Zn2PtSi in P63/mmc, hexagonal by r²SCAN → mean density of states in a window of roughly ±0.2 eV centred on E_F 0.203 states/eV per atom
HgMg3Te4 in Amm2, +2% uniaxial strain along [001] by r²SCAN (remark: doubtful) → average ε_∞ 6.377, zero-frequency electronic refractive index (directional average) 2.525
post-perovskite SnCaO3, +2% uniaxial strain along [100] by PET-OMat-S+D3(BJ) (machine-learned potential) → volume per atom 12.5 Å3/atom; vs expt.: unstrained SnCaO3 (Pm-3m): volume 10.97 Å³/atom (diffraction)
In3GaP3As in Cm, -1.2% biaxial strain in the (001) plane by r²SCAN (remark: without LO-TO splitting) → highest Γ-point phonon frequency 360 1/cm
CdZnSeTe in P3m1, -4.5% biaxial strain in the (0001) plane by DFT-LDA → calculated band-gap energy 0.00 eV
InAgZr in P63/mmc, hexagonal by HSE → volume per atom 20.5 Å3/atom
Cu2Pt3 in P-3m1, trigonal by r²SCAN → mean density of states in a window of roughly ±0.2 eV centred on E_F 0.739 states/eV per atom
SnKS3 in P-1, triclinic by GGA-PBEsol → volume per atom 27.2 Å3/atom
AlB2-type TaB2 in P6/mmm, -3% uniaxial strain along [11-20] by WC → volume per atom 8.9 Å3/atom; vs expt.: unstrained TaB2 (P6/mmm): volume 8.81 Å³/atom (diffraction)
Zn4MgSeTe4 in R3m, rhombohedral by GGA-PBEsol → volume per atom 27.8 Å3/atom
hexagonal Li3Sb by PET-OMAD-S (machine-learned potential) → volume per atom 19.2 Å3/atom; vs expt.: volume 19.88 Å³/atom (diffraction)
MoCs2Cl4Br2 in I4/mmm, tetragonal by DFT-LDA → volume per atom 27.9 Å3/atom
Au3Sr2Ge in R-3m, rhombohedral, +1.5% biaxial strain in the (0001) plane, other dimensions held by HISS → mean density of states in a window of roughly ±0.2 eV centred on E_F 0.415 states/eV per atom, E_strain 4.648 meV per atom, average in-plane stress (tensile positive) 2.083 GPa
CoIrV in P63/mmc, hexagonal by SG4 → elastic stiffness coefficient c33 595.7 GPa, elastic stiffness coefficient c44 136.4 GPa, Poisson's ratio from the Hill-averaged bulk and shear moduli 0.277, longitudinal wave speed c_L in a polycrystal 6.153 km/s, polycrystalline shear wave velocity 3.420 km/s, Debye temperature (elastic) 492.9 K
Ni2ZrSi2 in I4/mmm, tetragonal by HSE → E_form -0.88 eV atom⁻¹
Pt4Al3GaGe4 in P-43m by PET-OMat-S (machine-learned potential) → shear modulus (VRH average) 23.95 GPa, E_VRH 67.34 GPa, frequency of the highest optical mode at Γ in the computed cell 270.6 1/cm, enthalpy of mixing ΔH_mix from the F-43m end members PtGaGe and PtAlGe -0.869 meV per atom, Poisson's ratio from the Hill-averaged bulk and shear moduli 0.406, longitudinal wave speed c_L in a polycrystal 4.014 km/s